Calculated properties

| formula | symmetry | case | method | remark | V/N [A^3/atom] | measured |
|---|---|---|---|---|---|---|
| Fe5Co2PdNi2 | P4/mmm | -1.5% uniaxial strain along [001] | DFT-PBE | - | 12.0 | - |
| β-cobalt aluminide | - | - | CHGNet 0.3.0 (machine-learned potential) | - | 11.6 | - |
| As2In7N2P3 | Imm2 | - | GFN1-xTB (tight binding) | - | 23.7 | - |
| zirconia (ZrO2) | P42/nmc | +3% biaxial strain parallel to (001) | rigid-ion Morse (force field) | doubtful | 11.6 | unstrained ZrO2 (P42/nmc): volume 11.13 Å³/atom (diffraction) |
| cubic barium titanate | Pm-3m | -1.2% biaxial strain parallel to (001) | DFT-PBE | - | 12.9 | unstrained BaTiO3 (Pm-3m): volume 13.61 Å³/atom (diffraction) |
| CaSrZr2O6 | P4/mmm | - | rigid-ion Morse (force field) | - | 14.2 | - |
| indium gallium sulfide InGaS2 | P-6m2 | - | PET-OMAD-S+D3(BJ) (machine-learned potential) | - | 22.3 | - |
| quartz (silica) | P3221 | -2.4% biaxial strain parallel to (0001) | non-SCC DFTB (tight binding) | - | 11.7 | unstrained SiO2 (P3221): volume 12.55 Å³/atom (diffraction) |